compound & space group & system & theory & result & experiment \\
\hline
magnesium germanium nitride & R3m, No. 160 & -1.5% (0001) biaxial strain & PBEsol & elastic constant C44 48.11 GPa; energy relative to the unstrained cell 6.046 meV/atom; mean in-plane stress, positive in tension -5.291 GPa; Poisson's ratio (Hill average) 0.299; longitudinal speed of sound in a polycrystal 7.466 km/s; transverse speed of sound in a polycrystal 3.995 km/s & - \\
Ga$_{2}$AlP$_{3}$ & I-4m2, No. 119 & - & PET-OMAD-S (machine-learned potential) & elastic constant C44 56.93 GPa; Poisson's ratio (Hill average) 0.268; Vickers hardness (empirical estimate) 6.604 GPa; longitudinal speed of sound in a polycrystal 6.237 km/s; transverse speed of sound in a polycrystal 3.511 km/s; elastic Debye temperature 426.8 K & - \\
B2 ruthenium aluminide & - & - & LDA & elastic constant C44 140.5 GPa; Poisson's ratio (Hill average) 0.281; longitudinal speed of sound in a polycrystal 6.933 km/s; transverse speed of sound in a polycrystal 3.825 km/s; elastic Debye temperature 540.0 K & Poisson's ratio 0.28 (polycrystal, experimental column of Table 8) \\
LiPd$_{2}$Sn & Fm-3m, No. 225 & - & LDA & elastic constant C44 64.72 GPa; Poisson's ratio (Hill average) 0.418 & - \\
CuZn & Pm-3m & on the lattice of AuZn & PBEsol & elastic constant C44 39.85 GPa; Drude plasma energy (mean over directions) 9.066 eV; resistivity times mean free path, ρλ (mean over directions) 7.903 10⁻¹⁶ Ω m²; Poisson's ratio (Hill average) 0.318 & unstrained CuZn (Pm-3m): Poisson's ratio 0.356 (298 K, adiabatic, Hill average of single-crystal elastic constants, ultrasonic); unstrained CuZn (bcc, Pm-3m): C44 82.4 GPa (single crystal, ordered) \\
In$_{2}$BPSb$_{2}$ & I-4m2, No. 119 & - & PBEsol & elastic constant C44 39.51 GPa; Poisson's ratio (Hill average) 0.301; Vickers hardness (empirical estimate) 4.390 GPa; longitudinal speed of sound in a polycrystal 4.276 km/s; transverse speed of sound in a polycrystal 2.280 km/s; elastic Debye temperature 257.7 K & - \\
TaSi$_{2}$C$_{3}$ & I-4m2, No. 119 & - & PET-OMAD-S (machine-learned potential) & elastic constant C44 66.07 GPa; Poisson's ratio (Hill average) 0.326; longitudinal speed of sound in a polycrystal 6.957 km/s; transverse speed of sound in a polycrystal 3.538 km/s; elastic Debye temperature 521.5 K & - \\
strontium nitride hydride & R-3m, No. 166 & - & PET-OMAD-S (machine-learned potential) & elastic constant C44 52.25 GPa; Poisson's ratio (Hill average) 0.114; longitudinal speed of sound in a polycrystal 5.117 km/s; transverse speed of sound in a polycrystal 3.377 km/s; elastic Debye temperature 411.5 K & - \\